Crystal, Space group, System, Theory, Remark, Result, lab value
ordered AlP0.5Sb0.5, Pmc21, "(010) face, 14.2 Å film", HSE, -, calculated smallest direct gap 1.100 eV, -
BiIrTh, F-43m, "(110) face, 9.6 Å film", HSE, -, calculated smallest direct gap 0.450 eV, -
IrNaRb2Br6, P-3m1, "(10-10) face, 12.7 Å film", r²SCAN, -, calculated smallest direct gap 2.181 eV, -
Zn2MgSrF8, Cmmm, "(010) face, 3.5 Å film", HSE, -, calculated smallest direct gap 5.644 eV, -
TaAgO3, P4/mbm, "(101) face, 8.0 Å film", HSE, -, calculated smallest direct gap 3.880 eV, -
AsS2, C2, -, HSE06+D3, -, calculated smallest direct gap 3.115 eV; hole conductivity effective mass (directional harmonic mean) 0.752 m_0, -
Ga2BN2P, Imm2, "(100) face, 9.6 Å film", PBEsol+D3, -, calculated smallest direct gap 1.674 eV, -
LaCu2InO4, P-3m1, "(11-20) surface, 3.6 Å film", HSE, -, calculated smallest direct gap 2.515 eV, -
AuSr2N, P21/m, "(010) face, 7.8 Å film", GGA-PBEsol, doubtful: the gap is so narrow that the bands may be crossed or inverted, calculated smallest direct gap 0.037 eV, -
SrSiAs2, I-42d, "(110) face, 5.0 Å film", HSE, -, calculated smallest direct gap 1.996 eV, -
chalcopyrite ZnSiSb2, -, "(110) face, 10.7 Å film", MS1, -, calculated smallest direct gap 0.760 eV, -
InAl2NAs2, -, "(11-20) film, about 8 Å thick (on the ordered crystal's own axes), with Sb for the outermost As", HSE, -, calculated smallest direct gap 1.683 eV, -
ordered Cd0.5Zn0.5S0.75Te0.25, R3m, -, HSE, -, calculated smallest direct gap 0.501 eV, -
NaCd4P3, R-3m, -, sX-LDA, -, calculated smallest direct gap 0.326 eV, -
AuKS3, C2/c, -, WC, -, calculated smallest direct gap 1.986 eV, -
TlF, -, "(010)-oriented slab, about 9 Å thick", HSE, -, calculated smallest direct gap 4.375 eV, -
Mg2CaP2O8, P-3, -, r²SCAN, -, calculated smallest direct gap 5.667 eV, -
imiterite (HgAg2S2), -, -, HSEsol, -, calculated smallest direct gap 1.393 eV, -
BiSrLi, P4/nmm, -, GGA-PBEsol, -, calculated smallest direct gap 0.603 eV, -
SbAlTe3, P-1, -, N12-SX, -, calculated smallest direct gap 0.374 eV, -
HgTlCl3, Pnma, "(010) face, 4.3 Å film", HSE, -, calculated smallest direct gap 4.269 eV, "bulk HgTlCl3 (Pnma): band gap = 2.74 eV (single crystal, 292 K, optical absorption edge)"
Zn4BeS5, I-4m2, "(100) face, 5.6 Å film", mBEEF, -, calculated smallest direct gap 3.281 eV, -
CuGeNO, Pmc21, -, HSE, -, calculated smallest direct gap 2.925 eV, -
Zn3Be2SSe4, Cm, "(010) face, 3.8 Å film", GGA-PBEsol, -, calculated smallest direct gap 3.007 eV, -
CaPbO3, Pnma, "(001) surface, 8.5 Å film", GGA-PBEsol, -, calculated smallest direct gap 0.706 eV, -
ZnSr2NAs, P21/m, -, HSE12s, -, calculated smallest direct gap 1.582 eV, -
ordered CdS0.4Se0.6, I-4m2, -, HSEsol, -, calculated smallest direct gap 1.517 eV, -
Ga2Mg2S2Se3, P-3m1, "two-dimensional structure, 1 layer", HSE06+D3, -, calculated smallest direct gap 1.881 eV, -
NaTlO2, I41/amd, "(101) surface, 4.3 Å film", r2SCAN+rVV10, -, calculated smallest direct gap 2.005 eV, -
Al6P5Sb, C2, -, PBEsol+D3(BJ), -, calculated smallest direct gap 1.058 eV, -
ZrCu2SSeTe, C2/m, "(001) face, 7.0 Å film", HSE, -, calculated smallest direct gap 1.006 eV, -
Sr2Pb, Pnma, -, HISS, -, calculated smallest direct gap 0.316 eV, -